Computed values

When Cd₂ZnF₆ [Immm, no. 71] is calculated with HSE06@PBE, the calculated smallest direct gap is 5.370 eV.
When germanium(II) fluoride [P2₁2₁2₁, no. 19] (+1% isotropic strain within the (100) plane) is calculated with DFT (PBE), the calculated smallest direct gap is 4.359 eV.
When beta-Y2Si2O7 [C2/m] (+3% biaxial strain in the (001) plane) is calculated with DFT-LDA, the calculated smallest direct gap is 4.420 eV.
We ran DFT (PBE) on zinc aluminate [Fd3̄m, no. 227] (fixed ZnGa₂O₄ cell) and found that its calculated smallest direct gap is 3.093 eV.
We ran PBE0@PBE on InAlO3 [Cm] (+2% biaxial strain in the (010) plane) and found that its calculated smallest direct gap is 4.033 eV.
When unstrained CdZnSe2 (alloy, F-43m) is measured, the band gap is 2.1 eV (experimental value quoted from Adachi's 2009 compilation). We ran PBE+D3 on CdZnSe₂ [P3m1, no. 156] (shear strain of +4.5% between the [11̄00] and [0001] directions) and found that its calculated smallest direct gap is 0.728 eV.
As measured, unstrained Na3Sb (α, P63/mmc) has a band gap of 1.1 eV. We ran DFT (PBEsol) on hexagonal trisodium antimonide ((112̄0) in-plane biaxial strain of +2.4%, no out-of-plane cell relaxation) and found that its calculated smallest direct gap is 0.275 eV.
Experiment gives GeO2 (P42/mnm) a band gap of 4.68 eV (rutile, 10 K, optical absorption). When rutile germanium oxide [P4₂/mnm, no. 136] is calculated with SCAN, the calculated smallest direct gap is 2.151 eV.